the bands' velocities (r²SCAN, with PBEsol's spin-orbit correction) gives Sc₂SbS (space group R-3m, rhombohedral) (spin-orbit: if heavy) a plasma frequency (r2SCAN, with any SOC correction) of 3.85 eV.
HSE06 predicts that TaAg₃S₄ (space group P-43m, cubic) has a computed smallest direct gap of 3.33 eV.
r²SCAN gives MnTb₂Se₄ (space group Fd-3m, cubic) an E_form of -1.82 eV atom⁻¹.
r²SCAN+rVV10 gives Sc₃SbTe₃ (space group I4₁32, cubic) a modulus of elasticity in shear of 32 GPa and a Young's modulus of 79 GPa.
r²SCAN+rVV10 predicts that the (001) surface of Cu3GeSe4 (space group I-42m) has a surface energy per unit area of 0.66 J m-2.
PBEsol predicts that the (102) surface of InNb3O9 (space group P21) has a surface energy per unit area of 0.71 J m-2.
r²SCAN predicts that cubic VSrO₃ (space group Pm-3m, cubic) has a modulus of elasticity in shear of 114 GPa and a Young's modulus of 287 GPa. When it is measured, the shear modulus is 90 GPa and the Young's modulus is 224 GPa.
HSE06 gives ZnCdMg₂Se₄ (space group I-42m, tetragonal) a computed smallest direct gap of 2.65 eV, a density of 4.31 g cm⁻³ and an energy relative to the most stable decomposition products of 9 meV/atom.